Crystal  Symmetry  Case  Theory  Remark  Result  experiment
cobaltosic oxide  Fd-3m  pressurized to 1.5 GPa  PBEsol  -  largest atomic spin magnetic moment 2.174 Bohr magnetons  Co3O4 (spinel, Fd-3m): ordered moment 3.26 μB (for Co, 4.2 K, Co2+ on tetrahedral A sites)
RbNaMnO2  Cccm  -  PBE+U  -  largest atomic spin magnetic moment 4.470 Bohr magnetons  -
lutetium chromite  Pnma  +3% equibiaxial strain in (001)  PBEsol  not the ground state  largest atomic spin magnetic moment 2.333 Bohr magnetons; avg. in-plane stress (+ = tension) 9.902 GPa  unstrained LuCrO3 (orthorhombic perovskite, Pnma): ordered moment 2.5 μB (for Cr, neutron diffraction)
Y2FeSbO7  Imma  -  r2SCAN  -  largest atomic spin magnetic moment 4.130 Bohr magnetons  -
ScBiMn2O6  R3  [0001] axis strained by +3.6%, remaining dimensions unchanged  PBE  -  largest atomic spin magnetic moment 3.567 Bohr magnetons  -
Li4TiFe3O8  C2/m  -  r2SCAN  -  largest atomic spin magnetic moment 4.020 Bohr magnetons  -
Gd3ZrBi5  P63/mcm  -  PBE+U  -  largest atomic spin magnetic moment 6.950 Bohr magnetons  -
Li6VMn2F18  P321  -  PBE+U  -  largest atomic spin magnetic moment 2.970 Bohr magnetons  -
nickelous chloride  -  atomically thin sheet  r2SCAN  -  largest atomic spin magnetic moment 1.600 Bohr magnetons  -
Li2MgMn3O8  R-3m  uniaxial [0001] strain of -2.4%  PBEsol  -  largest atomic spin magnetic moment 2.767 Bohr magnetons; elastic strain energy 3.416 meV per atom; longitudinal stress in uniaxial tension (+) or compression (−) -4.384 GPa  unstrained Li2MgMn3O8 (cation-ordered cubic spinel, P4332): ordered moment 3 μB (powder, for Mn, 1.8 K, SQUID magnetisation isotherm up to 7 T)
Na2Y2Mn3O10  I4/mmm  -  PBE+U  -  largest atomic spin magnetic moment 2.990 Bohr magnetons  -
MnCoC2O6  R-3  -  AM05  -  largest atomic spin magnetic moment 4.144 Bohr magnetons  -